Calculated properties

Formula, Symmetry, Case, Functional, Result, measured
tetragonal Sn2CGe, P-4m2, -, GGA-PBE, C13 45.12 GPa; C33 105.1 GPa; C44 49.03 GPa, -
hexagonal scandium aluminate, P6_3/mmc, -, GGA-PBEsol, C13 147.8 GPa; C33 311.9 GPa; C44 135.9 GPa; VRH Poisson's ratio 0.283; polycrystalline P-wave velocity 9.480 km s⁻¹; polycrystalline shear wave velocity 5.214 km s⁻¹, "ScAlO3 (Pnma): longitudinal speed of sound 9.25 km/s (polycrystal, bulk density 4.15 g/cm3), transverse speed of sound 4.86 km/s (polycrystal, bulk density 4.15 g/cm3)"
CuHfN2, P3m1, -, GGA-PBE, C13 102.8 GPa; C33 316.9 GPa; C44 36.79 GPa; VRH Poisson's ratio 0.342; polycrystalline P-wave velocity 5.382 km s⁻¹; polycrystalline shear wave velocity 2.638 km s⁻¹, -
CsKBr2, P-3m1, -, GGA-PBEsol, C13 9.48 GPa; C33 26.96 GPa; C44 9.21 GPa, -
tetragonal Al2GaTiSb4, P-4m2, -, GGA-PBE, C13 36.93 GPa; C33 71.42 GPa; C44 14.82 GPa; maximum local spin moment 0.839 μ_B, -
tetragonal AgNa2KO2, I4mm, -, PBEsol+D4, C13 35.36 GPa; C33 61.82 GPa; C44 0.42 GPa; VRH Poisson's ratio 0.421, -
tetragonal WAs, I4_1md, on the lattice of TaAs, GGA-PBEsol, C13 121.0 GPa; C33 211.4 GPa; C44 73.56 GPa, -
rhombohedral Sn2ZnMgO6, R3, -, GGA-PBEsol, C13 89.66 GPa; C33 219.1 GPa; C44 49.40 GPa; VRH Poisson's ratio 0.321; polycrystalline P-wave velocity 6.240 km s⁻¹; polycrystalline shear wave velocity 3.207 km s⁻¹, -
AlB2-type yttrium diboride, -, -, r²SCAN, C13 78.61 GPa; C33 353.0 GPa; C44 167.2 GPa; VRH Poisson's ratio 0.141; polycrystalline P-wave velocity 8.657 km s⁻¹; polycrystalline shear wave velocity 5.596 km s⁻¹, -
delta-WN, P-6m2, -, GGA-PBEsol, C13 283.7 GPa; C33 752.6 GPa; C44 127.6 GPa; VRH Poisson's ratio 0.305; polycrystalline P-wave velocity 6.317 km s⁻¹; polycrystalline shear wave velocity 3.343 km s⁻¹, -
hexagonal close-packed ruthenium metal, -, -, GGA-PBE, C13 175.5 GPa; C33 652.3 GPa; C44 184.4 GPa; VRH Poisson's ratio 0.246; polycrystalline P-wave velocity 6.934 km s⁻¹; polycrystalline shear wave velocity 4.023 km s⁻¹, "C13 168.2 GPa (hcp, single crystal, 298 K, adiabatic), C33 624 GPa (hcp, 300 K), C44 185.3 GPa (hcp, single crystal, 173 K), Poisson's ratio 0.25 (hcp, 298 K, annealed), longitudinal speed of sound 6530 m/s (hcp, 293 K), transverse speed of sound 3.93 km/s (single crystal, 295 K)"
hexagonal InBNP, P-6m2, -, DFT-LDA, C13 8.61 GPa; C33 23.21 GPa; C44 3.03 GPa; VRH Poisson's ratio 0.332, -
hexagonal B2NP, P-6m2, -, DFT-LDA, C13 4.19 GPa; C33 34.26 GPa; C44 12.16 GPa, -
hexagonal Pb3Mg, P-6m2, -, GGA-PBE, C13 29.79 GPa; C33 49.34 GPa; C44 5.01 GPa; VRH Poisson's ratio 0.401; polycrystalline P-wave velocity 2.315 km s⁻¹; polycrystalline shear wave velocity 0.940 km s⁻¹, -
tetragonal ScYN2, P4/mmm, -, rSCAN, C13 97.68 GPa; C33 377.4 GPa; C44 151.1 GPa; VRH Poisson's ratio 0.194; polycrystalline P-wave velocity 8.639 km s⁻¹; polycrystalline shear wave velocity 5.326 km s⁻¹, -
IrOTe, P3m1, -, GGA-PBE, C13 36.83 GPa; C33 54.68 GPa; C44 15.21 GPa; VRH Poisson's ratio 0.424; polycrystalline P-wave velocity 2.636 km s⁻¹; polycrystalline shear wave velocity 0.955 km s⁻¹, -
tetragonal SnMg2SiN4, I-4, -, DFT-LDA, C13 139.4 GPa; C33 198.3 GPa; C44 128.8 GPa, -
CdCuO2, P4/mmm, -, GGA-PBEsol, C13 135.3 GPa; C33 219.7 GPa; C44 40.06 GPa; VRH Poisson's ratio 0.387; polycrystalline P-wave velocity 5.309 km s⁻¹; polycrystalline shear wave velocity 2.279 km s⁻¹, -
tetragonal AlZn2V, P4/mmm, -, DFT-LDA, C13 94.90 GPa; C33 247.6 GPa; C44 108.5 GPa; VRH Poisson's ratio 0.235; polycrystalline P-wave velocity 6.398 km s⁻¹; polycrystalline shear wave velocity 3.765 km s⁻¹, -
tetragonal Ca2K2AsP, P4mm, -, DFT-LDA, C13 19.98 GPa; C33 44.03 GPa; C44 6.14 GPa; VRH Poisson's ratio 0.307; polycrystalline P-wave velocity 4.169 km s⁻¹; polycrystalline shear wave velocity 2.201 km s⁻¹, -
tetragonal NbTiC2, P4/mmm, -, GGA-PBE, C13 110.9 GPa; C33 625.5 GPa; C44 185.4 GPa; VRH Poisson's ratio 0.201; polycrystalline P-wave velocity 9.348 km s⁻¹; polycrystalline shear wave velocity 5.716 km s⁻¹, -
tetragonal TaHfC2, P4/mmm, -, r²SCAN, C13 127.8 GPa; C33 641.6 GPa; C44 201.2 GPa; VRH Poisson's ratio 0.204; polycrystalline P-wave velocity 6.587 km s⁻¹; polycrystalline shear wave velocity 4.019 km s⁻¹, -
Sc2GaN3, P-3m1, -, GGA-PBE, C13 91.12 GPa; C33 410.5 GPa; C44 85.97 GPa; VRH Poisson's ratio 0.280; polycrystalline P-wave velocity 8.156 km s⁻¹; polycrystalline shear wave velocity 4.507 km s⁻¹, -
Cd5HgS3Se3, P3m1, -, r²SCAN, C13 39.61 GPa; C33 87.44 GPa; C44 13.50 GPa; VRH Poisson's ratio 0.370; polycrystalline P-wave velocity 3.699 km s⁻¹; polycrystalline shear wave velocity 1.680 km s⁻¹, -
tetragonal Al3SbAs2, I-4m2, -, GGA-PBEsol, C13 48.96 GPa; C33 95.90 GPa; C44 44.82 GPa; VRH Poisson's ratio 0.271; Vickers hardness predicted by an empirical model 5.315 GPa; polycrystalline P-wave velocity 5.341 km s⁻¹, -
tetragonal ordered Hf0.5Zr0.5N, P4/mmm, -, GGA-PBEsol, C13 114.8 GPa; C33 621.0 GPa; C44 122.6 GPa; VRH Poisson's ratio 0.253; polycrystalline P-wave velocity 6.852 km s⁻¹; polycrystalline shear wave velocity 3.939 km s⁻¹, -
rhombohedral InAlO3, R-3, -, GGA-PBEsol, C13 116.9 GPa; C33 317.3 GPa; C44 81.77 GPa; VRH Poisson's ratio 0.301; polycrystalline P-wave velocity 7.323 km s⁻¹; polycrystalline shear wave velocity 3.908 km s⁻¹, -
hexagonal ordered AlSe0.5S0.5, P-6m2, -, rev-vdW-DF2, C13 10.28 GPa; C33 37.09 GPa; C44 9.68 GPa, -
tetragonal InAgPt2, P4/mmm, -, GGA-PBEsol, C13 161.9 GPa; C33 242.6 GPa; C44 82.07 GPa; directionally averaged bare plasma frequency 4.379 eV; Drude ħω_p (ab-plane component) 3.907 eV; Drude plasma energy ħω_p along the c axis 5.196 eV, -
trigonal ZnBeSeTe, P3m1, -, GGA-PBE, C13 26.20 GPa; C33 127.7 GPa; C44 26.47 GPa, -
trigonal SnSeTe, P3m1, on the lattice of ZrSeTe, PBE+D3(BJ), C13 24.52 GPa; C33 56.14 GPa; C44 14.26 GPa; VRH Poisson's ratio 0.341, -
rhombohedral ordered AlP0.5As0.5, R3m, -, GGA-PBEsol, C13 42.19 GPa; C33 153.4 GPa; C44 37.39 GPa, -